Computed values

ordered MgS₀.₂Te₀.₈ (I4/mmm) | DFT-PBE | V/N: 25 A^3/atom
AlNaTe₂ (I4/mcm), +1.5% uniaxial strain along [100] | DFT-PBE | V/N: 30 A^3/atom
rutile RuO₂, -2.4% biaxial strain in the (001) plane | DFT-PBEsol | V/N: 10 A^3/atom; vs lab value: unstrained RuO2 (P42/mnm): volume 10.46 Å³/atom (diffraction)
AlRu₂Mo (Fm-3m) | DFT-PBE | V/N: 14 A^3/atom
Mg3ZnSi4P8 (P1) | MACE-MPA-0+D3(BJ) (machine-learned potential) | V/N: 20 A^3/atom
AlW (Cmme) | PET-OMat-S (machine-learned potential) | V/N: 16 A^3/atom
PbSiPAs (R3m) | MACE-MPA-0+D3(BJ) (machine-learned potential) | V/N: 26 A^3/atom
HfSi₃C₂Ge₂ (P3m1) | GFN1-xTB (tight binding) | V/N: 17 A^3/atom
Ga₃PAs₂ (Imm2) | BLYP | V/N: 24 A^3/atom
Al₃Ag (Pm-3m) | DFT-PBE | V/N: 17 A^3/atom
BiNa₂SbO₄ (P1) | DFT-PBE | V/N: 16 A^3/atom
ordered Si₀.₃₇₅Ge₀.₆₂₅ (P-43m), -1% biaxial strain in the (001) plane | CHGNet 0.3.0 (machine-learned potential) | V/N: 23 A^3/atom
MnP-type CrP (Pnma), +1.5% biaxial strain in the (001) plane | DFT-r2SCAN | V/N: 12 A^3/atom; vs lab value: unstrained CrP (Pnma): volume 12.47 Å³/atom (diffraction)
AlLaP₂ (P3m1) | WC | V/N: 27 A^3/atom
ordered AlTe₀.₅Se₀.₅ (R3m) | r2SCAN+D3(BJ) | V/N: 28 A^3/atom
low cristobalite (SiO₂) | Vashishta (force field) | V/N: 14 A^3/atom; vs lab value: volume 14.27 Å³/atom (diffraction)